Computed values

crystal; symmetry; system; method; remark; result; observed
SnSiO4; Cc; -; SevenNet-l3i5 (machine-learned potential); -; Debye temperature from elastic constants 239.1 K; -
GaAlAs2; P2/m; neutral Al vacancy, 32-atom cell; DFT-PBEsol; -; "average outward relaxation of the first-neighbor shell around the defect -0.048 Å; largest displacement magnitude among host-lattice atoms 0.670 Å"; -
HfZr2N3; P-3m1; (10-10) surface, 8.3 Å film; vdW-DF-C09; -; work function Φ 3.37 eV; -
Pt2GeSi; Pmma; -; DFT-r2SCAN; -; "unit-cell parameter a 4.944 Å; unit-cell edge length b 4.954 Å; cell parameter along the c axis 4.997 Å; crystal density 13.32 g/cc; average nearest-neighbor distance 2.468 Å; shortest interatomic distance d_min 2.467 Å"; -
Nb4AsP3; C2; neutral As vacancy, 32-atom cell, from the pure elements; DFT-PBE; -; formation energy 3.55 eV; -
TiHfCN; R3m; neutral nitrogen vacancy defect (VN), relative to the pure elements, supercell of 28 atoms; MS2; doubtful: it includes the strain energy of another functional's geometry; formation energy 2.96 eV; -
FeCo2Ni; P4/mmm; nickel-site zinc (ZnNi), 12.5% Zn-doped; DFT-PBE; -; "unit-cell parameter a 3.540 Å; cell parameter along the c axis 3.560 Å; ⟨d_NN⟩ (dopant site, 12-fold coordination) 2.534 Å; volume change per atom 0.688 %"; -
Sc4S3Se3; -; neutral selenium antisite on the sulfur site (SeS) (6-fold site) in a sheet, 20-atom simulation cell; WC; -; conduction band minimum below the vacuum level 4.95 eV; -
Cu2GaScO4; P-3m1; gallium-site silicon (SiGa), on 1 of 4 sublattice sites; DFT-PBEsol; -; substitutional energy -0.15 eV; -
alpha-disodium molybdate; -; -; LAK; -; ΔH_f -2.37 eV/atom; formation enthalpy = -1466 kJ/mol (powder, 298.15 K, solution calorimetry in NaOH solution)
rokühnite (H4FeO2Cl2); -; -; DFT-PBE; -; "unit-cell parameter a 7.956 Å; unit-cell edge length b 8.401 Å; cell parameter along the c axis 3.723 Å"; a = 7.352, b = 8.561, c = 3.637 Å (298 K, X-ray powder diffraction, on the paper's own axes)
LiBi; P4/mmm; (110) surface, 11.8 Å film; WC; doubtful: it includes the strain energy of another functional's geometry; surface formation energy 0.42 J m-2; -